{"formula": "amorphous 4:2:3 indium-gallium-zinc oxide", "case": "In atom (bonded to 6 O; 2.46 Å from the defect) at an O vacancy holding one H (charge -1; as H on metal; the missing O was bonded to 2 In and 2 Zn; nearest metals Zn at 1.8 Å, Zn at 1.9 Å, In at 2.1 Å, In at 2.5 Å and Zn at 3.6 Å)", "xc": "r²SCAN", "remark": "not checked against measurements; a learned potential made the glass; it may ionize in a larger cell; metals trap two of the electrons, and in HSE06 such forms are almost never as stable as charge +1; without the cell's charged background, about 0.2 eV higher per unit of positive charge; with the core hole its sign may differ", "initial-state ΔBE(In 1s) vs. the In mean in the defect-free film [eV]": 0.32, "initial-state In 1s core-level shift (CLS) from the same atom's binding energy in the pristine structure [eV]": 0.21}
{"formula": "TaC", "sg": "Fm-3m", "case": "dissolved Al, rich limits set by the pure elements or spontaneous vacancies, ignoring other compounds", "xc": "RPBE on r2SCAN geometries", "remark": "not checked against measurements", "activation energy for interstitial diffusion at equilibrium under Ta-rich conditions, referenced to the most stable site [eV]": 9.66, "activation energy for interstitial diffusion at equilibrium under C-rich conditions, referenced to the most stable site [eV]": 10.08}
{"formula": "gallium(III) nitride (GaN)", "case": "Al dopant on a Ga site, neutral defects, 1 × 10²⁰ cm⁻³, directionally averaged", "xc": "HSE06 (partly with r2SCAN force constants) + T-matrix and Boltzmann transport", "remark": "the same calculation in r2SCAN missed its lab check", "relative decrease in lattice thermal conductivity κL at 300 K [%]": 26, "defect contribution to the thermal resistivity at 300 K [m K/kW]": 1.4}
{"formula": "orthorhombic iridium monosilicide (IrSi)", "sg": "Pnma", "case": "(111)-oriented surface, outer planes as cut: Ir/Si/Ir/Si2 at depths of 0.0/0.8/1.1/1.2 Å, axes: 5.6 × 3.3 × 6.3 Å", "xc": "rev-vdW-DF2", "remark": "not checked against measurements", "WF [eV]": 5.04, "observed": "IrSi (Pnma): work function = 5.08 eV (photoemission in UHV)"}
{"formula": "bare (0001) face of ruthenium", "case": "tricarbonyl(trimethylenemethane)ruthenium adsorbed on a full inhibitor layer of iodoethane (bound by EtI → C2H4* + I* + ½ H2; 2.5 per nm²), less one molecule per cell,, in-plane cell area 1.57 nm²", "xc": "optB88-vdW//r2SCAN+rVV10", "remark": "not checked against measurements; the inhibitors move aside, over an unknown barrier", "E_ads of the molecule (negative = bound) [eV]": -2.72}
{"formula": "Ti–N bond scission by H2SO4(aq) in the Ti(OH)3-NHTi(OH)3 cluster model of an oxidized Ti nitride surface", "case": "microsolvated by 3 additional H2O, c(preassociated etchant) = 1 mol/L, entering ligand first adds to the metal center", "xc": "r2SCAN-D4/SMD//B3LYP-D4", "remark": "this method missed its lab check; rough, as its top isn't a saddle; the metal has fewer neighbors than in many solids, so may react far more easily than its film; the metal may hold too few waters; ωB97M-V's barriers on metals are below measured ones; forms with a further bridge, which can be much lower, were left out", "activation free energy at 25 °C (largest rise from the reactants or any earlier minimum) [kJ mol⁻¹]": 39.0, "common logarithm of the transition-state theory (TST) rate per bond per second with 1 molar pre-associated etchant at 25 °C": 6.0}
{"formula": "single Mo atom on free-standing ML 1H-WSe2 with a pair of nearest-neighbour vacant Se columns", "xc": "HSE06+rVV10 on r2SCAN+rVV10 geometries", "remark": "the same calculation in r2SCAN+rVV10 missed its lab check", "Eb at the lowest-energy site, relative to the free atom (positive = bound) [eV]": 4.75, "energy at the penetration transition state, referenced to the free atom [eV]": -3.57, "ΔE_min (ref. adatom on pristine sheet) [eV]": -3.99, "ΔETS for passing through the sheet (ref. adatom on pristine sheet) [eV]": -2.81}
{"formula": "N_O in amorphous In-Ga oxide (In:Ga = 1:5)", "case": "charge -1, as a nitride ion, with N bonded to Ga at 1.91 Å, Ga at 1.92 Å, Ga at 1.92 Å, Ga at 1.99 Å", "xc": "r²SCAN", "remark": "a learned potential made the glass", "highest harmonic wavenumber of the defect with the host atoms frozen [cm⁻¹]": 680, "net atomic charge of that N from Bader analysis [e]": -1.64}
{"formula": "amorphous In-Ga-Zn oxide (In:Ga:Zn = 5:1:3)", "case": "O atom (bonded to 2 In and 1 Zn; to 1 In and 2 Zn without the defect; 2.67 Å from the defect) at interstitial H (charge -1; as H on metal; nearest metals Zn at 1.7 Å, In at 1.9 Å, In at 2.9 Å, Zn at 3.1 Å and In at 3.5 Å)", "xc": "LAK on r2SCAN geometries", "remark": "such values missed their lab check; a learned potential made the glass; usually not the lowest form at this charge; includes a lasting rearrangement of the glass", "¹⁷O NMR quadrupolar coupling parameter C_Q [MHz]": 4.32}
{"formula": "w-ZnO:Mg with Mg at 16.7% of cation sites", "case": "(0001) film, -2% epitaxial strain, one Zn40Mg8O48 SQS supercell", "xc": "r2SCAN+rVV10", "remark": "the same calculation in HSE06 missed its lab check", "theoretical electronic band gap (counting any defect levels) [eV]": 1.60}
{"formula": "loss of a C atom from CCCCC* to the Ir(211) surface, leaving CCCC* + C*", "xc": "RPBE//rev-vdW-DF2", "Ea from the adsorbed reactant [eV]": 1.46}
{"formula": "monoclinic gallium(III) oxide", "case": "O vacancy, on O bonded to 3 Ga at 1.91 Å on average, magnetization 0 μB per cell at charge +2 and 1 μB per cell at charge +1, not the lowest-energy form at charge +2", "xc": "HSE", "remark": "one charge is never the lowest (negative U); one vibration describes it poorly; such values missed their lab check", "S (q = +2, from the q = +1 geometry)": 96, "ħω_eff, charge state q = +2, along the +2/+1 configuration coordinate [meV]": 17, "ħω_eff, charge state q = +1, along the +2/+1 configuration coordinate [meV]": 22}